First-principles data

compound & space group & case & experimental value & theory & remark & result \\
\hline
orthorhombic Ni$_5$Pt(100) & No. 65 & 7.2 Å thin film & - & DFT (PBE) & - & E$_{surf}$ 2.10 J/m² \\
cubic AlPdHf(110) & No. 216 & 10.9 Å thin film & - & DFT-LDA & - & WF 4.24 eV \\
B3C6PN2 & P1 & O substituting for N (site 2 of 2), 1 in 8 & - & r2SCAN+D4 & - & theoretical E$_{LUMO}$ − E$_{HOMO}$ 0.818 eV \\
tetragonal HfTi$_2$CN$_2$(110) & No. 139 & 8.9 Å thin film & - & DFT-LDA & - & WF 3.43 eV \\
orthorhombic B$_3$N$_2$As(100) & No. 44 & 4.3 Å thin film & - & MACE-MPA-0 (machine-learned potential) & - & E$_{surf}$ 0.28 J/m² \\
monoclinic GaScO$_3$ & No. 12 & - & - & DFT (PBE) & - & theoretical bandgap energy 3.32 eV \\
chalcopyrite zinc tin diphosphide & - & - & density = 4.53 g/cm³ (chalcopyrite, from lattice constants), a = 5.65, c = 11.3 Å & r2SCAN meta-GGA & - & crystal density 4.519 g cm⁻³; average nearest-neighbour interatomic distance 2.415 Å; a-axis length 5.651 Å; unit-cell parameter c 11.33 Å; average bond length from P to its 4 closest atoms 2.451 Å \\
Ti2WMoSi4 & Pmm2 & Zr substituting for Ti (next to 6 Si, 2 Ti and 4 W), 1 in 8 & - & MS2 & doubtful: it includes the strain energy of another functional's geometry & substitution energy 0.51 eV \\
Nb2AsPO10 & P-4m2 & - & - & MACE-MPA-0 (machine-learned potential) & - & enthalpy of formation -2.31 eV/atom \\
Ru3Pt & Imm2 & - & - & SevenNet-0 (machine-learned potential) & - & enthalpy of mixing ΔH$_{mix}$ with respect to pure P63/mmc ruthenium and P63/mmc platinum 8.027 meV atom⁻¹ \\
trigonal Nb$_2$N$_3$ & No. 164 & - & - & DFT (PBEsol) & - & enthalpy of formation -0.96 eV/atom \\
orthorhombic AgCa$_2$Ge(010) & No. 38 & 7.7 Å thin film & - & PET-OMAD-S (machine-learned potential) & - & E$_{surf}$ 0.70 J/m² \\
orthorhombic disilicon dinitride oxide(010) & No. 36 & 11.0 Å thin film & - & PBEsol+D3(BJ) & - & electron affinity (EA) 3.48 eV \\
beta-Sn3N4 & P63/m & (0001) surface, 6.9 Å film & bulk Sn3N4 (Fd-3m): band gap = 1.6 eV (powder, soft X-ray absorption and emission spectroscopy) & PBE+D3 & - & theoretical smallest direct gap 0.246 eV \\
orthorhombic distrontium copper trioxide(010) & No. 71 & 5.9 Å thin film & - & DFT (PBE) & - & WF 3.36 eV \\
Al4P3N & P-43m & Se substituting for P, 1 in 12 & - & DFT (PBEsol) & doubtful: it includes the strain energy of another functional's geometry & substitution energy -0.11 eV \\
antifluorite sodium monosulfide(110) & - & 13.9 Å thin film & - & revPBE+D3 & - & E$_{vac}$ − E$_{VBM}$ 4.45 eV \\
Fe3Co & Cmmm & (010) surface, 4.0 Å film & - & DFT (PBE) & - & total magnetic moment per atom 2.50 μB/atom \\
rock-salt caesium bromide & - & - & CsBr (CsCl structure, Pm-3m): longitudinal speed of sound = 2.464 km/s (polycrystal, derived from elastic constants and density, VRH average); CsBr (CsCl type, Pm-3m): transverse speed of sound = 1.413 km/s (single crystal, 286 K, Hill average of single-crystal constants, ultrasonic pulse), Debye temperature = 130 K (calorimetric) & DFT-LDA & - & polycrystalline longitudinal sound velocity 2.565 km s⁻¹; S-wave velocity of the polycrystalline material 1.296 km s⁻¹; Debye characteristic temperature from elastic data 123.2 K \\
rhombohedral NbAlMg$_2$O$_6$ & No. 146 & sodium dopant on a magnesium site (Na$_{Mg}$) (site 2 of 2), site fraction 1/8 & - & DFT (PBE) & - & a-axis length 5.109 Å; unit-cell parameter c 14.14 Å; avg. dopant–NN distance (6 neighbors) 2.289 Å; relative change in mean atomic volume 1.878 % \\
orthorhombic Sn$_2$S$_3$Te(110) & No. 44 & 10.9 Å thin film & - & DFT (PBE) & - & E$_{vac}$ − E$_{VBM}$ 5.53 eV \\
trigonal MoNbCN & No. 156 & - & - & DFT (PBE) & - & electronic density of states near the Fermi level (within about 0.4 eV) 0.376 states/eV per atom \\
orthorhombic AlGaInSb$_3$ & No. 44 & neutral antimony antisite on the indium site (Sb$_{In}$), 30-atom supercell at +2% (100) epitaxial strain, {100} in tetragonal indexing & - & DFT (PBEsol) & - & theoretical E$_{LUMO}$ − E$_{HOMO}$ 0.076 eV \\
orthorhombic AlGa$_2$In$_2$As$_5$ & No. 44 & - & - & DFT (PBEsol) & - & a-axis length 4.122 Å; unit cell dimension b 4.127 Å; unit-cell parameter c 29.21 Å; crystal density 5.150 g cm⁻³; average nearest-neighbour interatomic distance 2.500 Å; shortest interatomic distance 2.469 Å \\
tetragonal TaHfC$_2$(110) & No. 123 & 9.0 Å thin film & - & MACE-MPA-0 (machine-learned potential) & - & E$_{surf}$ 1.94 J/m² \\
face-centered cubic cobalt metal & - & tin substitutional (Sn$_{Co}$), site fraction 1/27 & - & r2SCAN meta-GGA & doubtful & total magnetic moment per cell 47.52 Bohr magnetons \\
orthorhombic SiGe(010) & No. 25 & film thickness: 21.8 Å, termination: H & - & rVV10 & doubtful: it includes the strain energy of another functional's geometry & surface formation energy with respect to the bulk and H$_2$ molecules 0.386 J/m² \\
trigonal Zr$_2$HfN$_3$(10-10) & No. 164 & 5.5 Å thin film & - & WC & - & electronic density of states near the Fermi level (within about 0.2 eV) 0.481 states/eV per atom \\
cubic GeC$_7$ & No. 215 & neutral hydrogen interstitial defect (H$_{i}$), calculated in a cell of 64 atoms & - & DFT (PBE) & - & total magnetic moment per cell 1 Bohr magnetons; largest on-site spin moment 0.245 Bohr magnetons \\
Ge2SnN4 & I-42d & - & - & PET-MAD-S 1.6 (machine-learned potential) & - & bulk modulus K 170 GPa \\
monoclinic Ta$_2$ScYO$_8$ & No. 3 & - & - & HSE06 hybrid DFT & - & theoretical bandgap energy 5.80 eV \\
AgInTe2 & P-4m2 & - & AgInTe2 (I-42d): volume = 33.02 Å³/atom (diffraction) & r2SCAN meta-GGA & - & volume per atom 34.0 Å3/atom \\